First-principles data

YZrSb (No. 129) | SevenNet-0 (machine-learned potential) (remark: without LO-TO splitting) | highest zone-center phonon frequency 144 cm⁻¹
tantalum(V) oxide (No. 12) | r²SCAN (remark: without LO-TO splitting) | highest zone-center phonon frequency 1003 cm⁻¹
PtNiGe2Si2 (No. 166) | HSE06 (remark: without LO-TO splitting) | highest zone-center phonon frequency 303 cm⁻¹
silver(I) carbonate (No. 11), P = 10 GPa | r²SCAN (remark: without LO-TO splitting) | highest zone-center phonon frequency 1573 cm⁻¹
sulfur(IV) oxide (No. 41), P = 3 GPa | r²SCAN+D3(BJ) (remark: without LO-TO splitting) | highest zone-center phonon frequency 1311 cm⁻¹ [measured: SO2 (Aea2) at ambient pressure: highest zone-centre phonon = 1322 cm⁻¹ (infrared absorption)]
NaAgGa2Te4 (No. 82), biaxially strained by -1.5% in the (001) plane | PET-OMat-S (machine-learned potential) (remark: without LO-TO splitting) | highest zone-center phonon frequency 195 cm⁻¹
Si2Ge3C (No. 44) | HSE06 (remark: without LO-TO splitting) | highest zone-center phonon frequency 671 cm⁻¹
TiV2Sb (No. 40) | PET-OMat-S (machine-learned potential) (remark: without LO-TO splitting) | highest zone-center phonon frequency 287 cm⁻¹
LaPdGa5 (No. 123) | PET-OMAD-S (machine-learned potential) (remark: without LO-TO splitting) | highest zone-center phonon frequency 209 cm⁻¹
PtCd3 (No. 12) | GGA-PBEsol (remark: without LO-TO splitting) | highest zone-center phonon frequency 166 cm⁻¹
GeBi2SeTe3 (R3m) | GFN1-xTB (tight binding) (remark: without LO-TO splitting) | highest zone-center phonon frequency 229 cm⁻¹
chalcopyrite magnesium germanium phosphide, P = 1.5 GPa | LDA+SOC (remark: without LO-TO splitting) | highest zone-center phonon frequency 398 cm⁻¹
CdZn5SSe5 (No. 6) | GGA-PBEsol (remark: without LO-TO splitting) | highest zone-center phonon frequency 299 cm⁻¹
Rh2NiCu4 (No. 139) | GGA-PBEsol (remark: without LO-TO splitting) | highest zone-center phonon frequency 319 cm⁻¹
NiPtCu8 (No. 83), biaxially strained by +0.8% in the (001) plane | PET-MAD-S 1.6 (machine-learned potential) (remark: without LO-TO splitting) | highest zone-center phonon frequency 241 cm⁻¹
tin tetrafluoride (No. 217), P = 6 GPa | PET-OMat-S+D3(BJ) (machine-learned potential) (remark: without LO-TO splitting) | highest zone-center phonon frequency 586 cm⁻¹